Calculated properties

| compound | space group | system | measured | theory | remark | result |
|---|---|---|---|---|---|---|
| Pt2PdFe | P4/mmm | - | - | DFT (PBEsol) | - | lowest optical phonon at the zone centre (negative if imaginary) 104.1 cm⁻¹ |
| IrCoGe2 | Pmc21 | - | - | HSE06 hybrid DFT | doubtful | theoretical band gap 0.46 eV |
| MnPb2TeO6 | Fm-3m | - | - | PBEsol+U | not the ground state | net moment 0.50 μB/atom |
| Al4P3Bi | R3m | - | - | HSE12s+SOC | - | theoretical band gap 0.00 eV |
| SnTi2S2Se4 | P3m1 | - | - | rVV10 | - | energy of formation -0.88 eV/atom |
| InAlP2 | I-42d | -3% biaxial strain in the (001) plane | - | GFN1-xTB (tight binding) | - | energy relative to the unstrained cell 13.17 meV/atom; mean in-plane stress, positive in tension -3.044 GPa |
| ZrSSe | P21/m | - | ZrSSe (alloy, P-3m1): band gap 1.32 eV (optical absorption) | GW (G₀W₀@r2SCAN) | - | theoretical band gap 1.45 eV |
| Cd4MgSeTe4 | R3m | - | - | r2SCAN meta-GGA | - | lowest optical phonon at the zone centre (negative if imaginary) 21.42 cm⁻¹ |
| GaCuC4N4 | P-43m | +0.75% strain applied along the [111] axis | - | r2SCAN meta-GGA | without LO-TO splitting | top optical phonon 2284 cm-1 |
| YAgGa2Al | I-4m2 | - | - | DFT (PBEsol) | - | lowest optical phonon at the zone centre (negative if imaginary) 71.92 cm⁻¹ |
| ZrHfCa2SbP3 | Pm | -0.5% (001) biaxial strain | - | r2SCAN meta-GGA | without LO-TO splitting | top optical phonon 317 cm-1 |
| V6TaMo | P4/mmm | - | - | r2SCAN meta-GGA | - | density 8.539 g/cm³; mean distance to the nearest neighbour 2.626 Å; lattice constant a 4.302 Å; lattice constant c 6.121 Å; mean distance from the Ta site to its 8 nearest neighbours 2.668 Å |